Computed values

When RbCo2P2 (I4/mmm) (constrained to the CsCo2P2 lattice) is calculated with DFT (PBEsol) (remark: without LO-TO splitting), the highest zone-center phonon is 393 cm-1.
When Rb5AuI4 (I4/mmm) (+0.5% biaxial strain parallel to (001)) is calculated with DFT (PBEsol) (remark: without LO-TO splitting), the highest zone-center phonon is 91 cm-1.
In the lab, unstrained BAs (zinc blende, F-43m) shows a highest zone-centre phonon of 698 cm⁻¹ (single crystal, 294 K, Raman spectroscopy). When c-BAs (ε_[001] = +2%, uniaxial) is calculated with r2SCAN meta-GGA (remark: without LO-TO splitting), the highest zone-center phonon is 691 cm-1.
When V2Rh (Fd-3m) is calculated with r2SCAN meta-GGA (remark: doubtful; without LO-TO splitting), the highest zone-center phonon is 486 cm-1.
We ran r2SCAN meta-GGA on CdZnPb2Bi4 (I-4) (remark: without LO-TO splitting) and found that its highest zone-center phonon is 159 cm-1.
When Ag5In (R32) is calculated with r2SCAN meta-GGA (remark: without LO-TO splitting), the highest zone-center phonon is 160 cm-1.
We ran DFT (PBEsol) on zincblende MgSe (biaxially strained by +2.4% in the (111) plane, cell otherwise fixed) (remark: without LO-TO splitting) and found that its highest zone-center phonon is 253 cm-1.
When BiRhI6 (C2) is calculated with PET-MAD-S 1.6+D3(BJ) (machine-learned potential) (remark: without LO-TO splitting), the highest zone-center phonon is 196 cm-1.
We ran HSE12s on Hf2VAu (P4/mmm) (remark: without LO-TO splitting) and found that its highest zone-center phonon is 260 cm-1.
We ran DFT (PBEsol) on Hf2TaMo3 (Cmm2) (remark: without LO-TO splitting) and found that its highest zone-center phonon is 231 cm-1.
When CsLiO2Cl (Cm) is calculated with r2SCAN meta-GGA (remark: without LO-TO splitting), the highest zone-center phonon is 1214 cm-1.
We ran r2SCAN meta-GGA on Ba4PoTe3 (Pm-3m) (+0.8% biaxial strain parallel to (001)) (remark: without LO-TO splitting) and found that its highest zone-center phonon is 98 cm-1.
When MgScPt (Cmcm) (-1.5% biaxial strain in the (001) plane) is calculated with r2SCAN meta-GGA (remark: without LO-TO splitting), the highest zone-center phonon is 378 cm-1.
When Mg2Si (Fm-3m) is measured, the highest zone-centre phonon is 267 cm⁻¹ (at 300 K). We ran DFT (PBEsol) on Mg2Si (P4/nmm) (remark: without LO-TO splitting) and found that its highest zone-center phonon is 327 cm-1.
When Ti5Ir (Cmmm) is calculated with r2SCAN meta-GGA (remark: without LO-TO splitting), the highest zone-center phonon is 275 cm-1.
When Pt5Zn (Cmmm) is calculated with MACE-MPA-0 (machine-learned potential) (remark: without LO-TO splitting), the highest zone-center phonon is 172 cm-1.